First-principles data

Task: estimate the BLYP result for rhombohedral Al4Cu [R-3m].
Answer: calculated band gap 0.00 eV

Q: What does GLLB-SC give for triclinic As2BaO8Pb2 [P1] (+1% equibiaxial strain in (010))?
A: The electron effective mass is 0.56 m_e.

Task: estimate the PBE+U result for monoclinic BFeLiO3 [Cc].
Answer: formation energy -2.34 eV/atom

Q: What does PET-OMAD-S (machine-learned potential) give for Pb3S2Se [Cmmm]?
A: The volume is 26.6 Å³/atom.

Task: estimate the LDA result for GeBi4Te7 [P-3m1] (at 4 GPa).
Answer: hole mass (harmonic mean over directions) 0.034 m_e

Task: estimate the PBE+D3(BJ) result for B2 indium monotelluride.
Answer: energy relative to the rocksalt structure 189.5 meV/atom

Q: What does revPBE give for trigonal AsGa6P5 [P3m1] (-1% equibiaxial strain in (0001))?
A: The calculated band gap is 1.04 eV.

Task: estimate the r²SCAN result for orthorhombic Ag2GePbSe4 [Ama2].
Answer: density 6.547 g/cm³, mean distance to the nearest neighbour 2.502 Å, lattice constant a 10.55 Å, lattice constant b 10.82 Å, lattice constant c 7.207 Å and mean distance from the Se site to its first shell of neighbours 2.546 Å

Q: What does GGA-PBEsol give for TiSi2O6 [C222] (at 6 GPa)?
A: The longest distance from Si to its first shell of neighbours is 1.612 Å and the change in volume is -5.168 %.

Task: estimate the r²SCAN result for cubic perovskite barium hafnium sulfide (remark: doubtful: it includes the strain energy of another functional's geometry).
Answer: energy relative to the P4mm structure -0.16 meV/atom

Task: estimate the GGA-PBE result for an isolated sheet of BiLaOS2 (in-plane strain: +3%, biaxial).
Answer: mean distance to the nearest neighbour 2.546 Å, height between the outermost atoms 10.67 Å, shortest distance from S to its first shell of neighbours 2.481 Å and longest distance from S to its first shell of neighbours 2.951 Å

Task: estimate the HSE result for an isolated sheet of MgI2 (magnesium iodide).
Answer: calculated band gap 4.88 eV

Task: estimate the GGA-PBEsol result for MoSi2-type AlAu2.
Answer: formation energy -0.36 eV/atom
In experiments on AlAu2 (γ), the formation enthalpy is -104.7 kJ/mol.

Task: estimate the LDA result for tetragonal CGe5 [I-4m2] (remark: doubtful).
Answer: density of states within about 0.2 eV of the Fermi level 0.099 states/eV per atom

Q: What does GGA-PBEsol give for tetragonal Ba2O6PbSn [P4/mmm]?
A: The formation energy is -2.03 eV/atom.

Task: estimate the TPSS result for L12 AgCu3 [Pm-3m].
Answer: calculated band gap 0.00 eV

Q: What does r²SCAN give for tetragonal CrN (chromium nitride) [I4/mmm]?
A: The bulk modulus is 279 GPa.
As measured, CrN (Pnma) has a bulk modulus of 243 GPa (zero-pressure modulus from compression).

Q: What does GGA-PBEsol give for trigonal In2NP [P3m1] (under uniaxial strain of -0.8% in the [1-100] direction)?
A: The density of states within about 0.2 eV of the Fermi level is 0.126 states/eV per atom, the energy relative to the unstrained cell is 0.352 meV/atom and the uniaxial stress, positive in tension is -0.641 GPa.

Task: estimate the r²SCAN result for Ga2NP [P3m1].
Answer: lowest optical phonon at the zone centre (negative if imaginary) 95.96 cm⁻¹

Q: What does HSE06@PBE give for rhombohedral BrKO3 [R3m] (-2% equibiaxial strain in (0001))?
A: The calculated smallest direct gap is 5.223 eV.

Task: estimate the MACE-MPA-0 (machine-learned potential) result for tetragonal KLaO6Sn2 [P4/mmm].
Answer: shear modulus (Hill average) 82.00 GPa, Young's modulus (Hill average) 207.6 GPa, elastic constant C11 268.7 GPa, elastic constant C12 74.12 GPa, elastic constant C13 90.99 GPa and elastic constant C33 279.8 GPa

Q: What does SevenNet-l3i5 (machine-learned potential) give for SnGe3 [P-4m2]?
A: The volume is 26.3 Å³/atom.

Task: estimate the r2SCAN+D3(BJ)-ATM+SOC result for cubic NaTaO3 [Pm-3m] (remark: doubtful).
Answer: hole mass (harmonic mean over directions) 1.595 m_e

Task: estimate the mBJ result for monoclinic CdMnS2 [Cm].
Answer: largest spin moment on one atom 4.455 μB